Calculated properties

HSE06 hybrid DFT predicts that Ca2C4N4Se3S (space group P1, triclinic) has a mass per unit volume of 2.814 g cm⁻³, a mean nearest-neighbour distance of 1.529 Å, an a of 6.139 Å, a lattice parameter b of 6.157 Å, a lattice parameter c of 7.908 Å and an average S nearest-neighbor distance of 1.620 Å.

r2SCAN meta-GGA predicts that intermetallic Ti3VRh2Pt2 (space group Fmmm, orthorhombic) (remark: not the ground state; doubtful) has a mass per unit volume of 11.19 g cm⁻³, a mean nearest-neighbour distance of 2.716 Å, an a of 7.395 Å, a lattice parameter b of 7.959 Å, a lattice parameter c of 7.973 Å and an average bond length from V to its 12 closest atoms of 2.750 Å.

r2SCAN meta-GGA gives intermetallic TaV (space group Pm-3m, cubic) (1 + 1 superlattice) a mass per unit volume of 12.27 g cm⁻³, a mean nearest-neighbour distance of 2.732 Å, an a of 3.155 Å, an average bond length from Ta to its 8 closest atoms of 2.732 Å and an average bond length from V to its 8 closest atoms of 2.732 Å.

r2SCAN meta-GGA gives CuInS2 (space group C2/m) a mass per unit volume of 4.421 g cm⁻³, a mean nearest-neighbour distance of 2.246 Å and an average S nearest-neighbor distance of 2.117 Å. Experimentally, CuInS2 (chalcopyrite, I-42d) has a density of 4.75 g/cm³.

HSE06 hybrid DFT predicts that Sr2ZnO3 (strontium zinc oxide) (space group Imm2, orthorhombic) has a mass per unit volume of 5.246 g cm⁻³, a mean nearest-neighbour distance of 2.167 Å, an a of 3.954 Å, a lattice parameter b of 13.02 Å, a lattice parameter c of 3.550 Å and a mean bond length between the Zn site and its 6 nearest neighbours of 2.450 Å.

r2SCAN meta-GGA predicts that Y3Lu3Al2O2 (yttrium lutetium aluminum oxide) (space group Fmmm, orthorhombic) has a mass per unit volume of 7.230 g cm⁻³, a mean nearest-neighbour distance of 2.502 Å, an a of 9.107 Å, a lattice parameter b of 9.334 Å, a lattice parameter c of 9.484 Å and an average bond length from Y to its 2 closest atoms of 2.382 Å.

r2SCAN+D3(BJ) predicts that W2SnS3Se3 (space group Cm, monoclinic) has a mass per unit volume of 7.200 g cm⁻³, a mean nearest-neighbour distance of 2.492 Å, an a of 17.96 Å, a lattice parameter b of 3.349 Å, a lattice parameter c of 6.626 Å and a ∠(a, c) of the conventional cell of 108.5 deg.

r2SCAN meta-GGA predicts that Hg4STe3 (space group P3m1) has a mass per unit volume of 7.631 g cm⁻³, a mean nearest-neighbour distance of 2.741 Å, an a of 4.536 Å, a lattice parameter c of 14.86 Å and a mean bond length between the Hg site and its 4 nearest neighbours of 2.784 Å.

DFT (PBEsol) gives α-TiAu a mass per unit volume of 12.40 g cm⁻³, a mean nearest-neighbour distance of 2.701 Å, an a of 3.303 Å, a lattice parameter c of 6.009 Å and a mean bond length between the Ti site and its 12 nearest neighbours of 2.901 Å. In experiments on it, a = 3.335, c = 6.028 Å.

HSE06 hybrid DFT gives Ba2Bi2O2Se3 (space group C2/m, monoclinic) a mass per unit volume of 6.583 g cm⁻³, a mean nearest-neighbour distance of 2.477 Å, an a of 14.06 Å, a lattice parameter b of 4.191 Å, a lattice parameter c of 9.961 Å and a ∠(a, c) of the conventional cell of 124.3 deg.

r2SCAN meta-GGA gives CuSbN2 (space group I-42d, tetragonal) a mass per unit volume of 6.642 g cm⁻³, a mean nearest-neighbour distance of 2.043 Å, an a of 4.749 Å, a lattice parameter c of 9.458 Å and a mean bond length between the Sb site and its 4 nearest neighbours of 2.033 Å.

r2SCAN meta-GGA gives CdSnS3 (space group Pnma) a mass per unit volume of 5.026 g cm⁻³, a mean nearest-neighbour distance of 2.539 Å, an a of 6.623 Å, a lattice parameter b of 9.774 Å, a lattice parameter c of 6.682 Å and a mean bond length between the Cd site and its 6 nearest neighbours of 2.862 Å.

r2SCAN meta-GGA gives dimolybdenum carbide (space group P-3m1, trigonal) a mass per unit volume of 9.042 g cm⁻³, a mean nearest-neighbour distance of 2.112 Å, an a of 3.051 Å, a lattice parameter c of 4.645 Å and a mean bond length between the Mo site and its 3 nearest neighbours of 2.112 Å. Experimentally, Mo2C (P-3m1) has a density of 9.06 g/cm³ (Mo2C type, hexagonal, x-ray) and a = 3.002, c = 4.729 Å (Mo2C type, pseudohexagonal).

r2SCAN meta-GGA predicts that Mg2SnGeAsP3 (space group P1, triclinic) has a mass per unit volume of 3.506 g cm⁻³, a mean nearest-neighbour distance of 2.423 Å, an a of 5.856 Å, a lattice parameter b of 5.893 Å, a lattice parameter c of 6.954 Å and an average bond length from P to its 4 closest atoms of 2.490 Å.

r2SCAN meta-GGA predicts that CsAlSi (cesium aluminum silicide) (space group P63/mmc, hexagonal) has a mass per unit volume of 3.179 g cm⁻³, a mean nearest-neighbour distance of 2.965 Å, an a of 4.257 Å, a lattice parameter c of 12.51 Å and a mean bond length between the Cs site and its 12 nearest neighbours of 3.979 Å.

r2SCAN meta-GGA predicts that VFe2Ni9 (space group Immm) (remark: doubtful) has a mass per unit volume of 8.804 g cm⁻³, a mean nearest-neighbour distance of 2.471 Å, an a of 3.489 Å, a lattice parameter b of 7.066 Å, a lattice parameter c of 10.57 Å and an average bond length from V to its 12 closest atoms of 2.480 Å.

r2SCAN meta-GGA predicts that Sc2NbAlC (scandium niobium aluminum carbide) (space group P4/mmm, tetragonal) has a mass per unit volume of 4.309 g cm⁻³, a mean nearest-neighbour distance of 2.375 Å, an a of 4.442 Å, a lattice parameter c of 4.332 Å and a mean bond length between the Nb site and its 2 nearest neighbours of 2.166 Å.

r2SCAN meta-GGA gives In2Ga2Sb3As (space group P4mm, tetragonal) a mass per unit volume of 6.593 g cm⁻³, a mean nearest-neighbour distance of 2.820 Å, an a of 5.654 Å, a lattice parameter c of 6.375 Å, an average bond length from Sb to its 5 closest atoms of 2.921 Å and an average bond length from As to its 5 closest atoms of 2.793 Å.

DFT (PBEsol) gives intermetallic Zr3AgZn2 (space group P4/mmm, tetragonal) a mass per unit volume of 7.766 g cm⁻³ and an average bond length from Ag to its 14 closest atoms of 3.148 Å.

r2SCAN meta-GGA gives intermetallic Ni2CuAl3 (space group Cmmm, orthorhombic) a mass per unit volume of 6.000 g cm⁻³, a mean nearest-neighbour distance of 2.481 Å, an a of 4.070 Å, a lattice parameter b of 12.22 Å, a lattice parameter c of 2.914 Å and a mean bond length between the Ni site and its 14 nearest neighbours of 2.665 Å.

HSE06 hybrid DFT gives CdHgZn4S6 (cadmium mercury zinc sulfide) (space group P3m1, trigonal) a mass per unit volume of 4.866 g cm⁻³, a mean nearest-neighbour distance of 2.390 Å, an a of 3.935 Å, a lattice parameter c of 19.52 Å and a mean bond length between the S site and its 4 nearest neighbours of 2.423 Å.

r2SCAN meta-GGA predicts that rock-salt SrO (space group Fm-3m) (-1.6% biaxial strain in the (001) plane) has a mass per unit volume of 5.129 g cm⁻³, a mean nearest-neighbour distance of 2.539 Å, a shortest bond length from O to its first coordination sphere of 2.539 Å, a maximum distance from O to its first-shell neighbors of 2.603 Å and a strain perpendicular to the (001) plane of 0.884 %. As measured, unstrained SrO (rock salt, Fm-3m) has a density of 4.99 g/cm³ (300 K, X-ray density).

r2SCAN meta-GGA predicts that intermetallic La2RhPd (space group Amm2, orthorhombic) has a mass per unit volume of 8.248 g cm⁻³, a mean nearest-neighbour distance of 2.941 Å, an a of 4.429 Å, a lattice parameter b of 4.000 Å, a lattice parameter c of 11.07 Å and an avg. 1NN shell distance (Rh site) of 2.877 Å.

r2SCAN meta-GGA predicts that As3AlN3Sb (space group Cm, monoclinic) has a mass per unit volume of 5.104 g cm⁻³, a mean nearest-neighbour distance of 1.914 Å, an a of 7.241 Å, a lattice parameter b of 7.774 Å, a lattice parameter c of 5.503 Å and a ∠(a, c) of the conventional cell of 119.2 deg.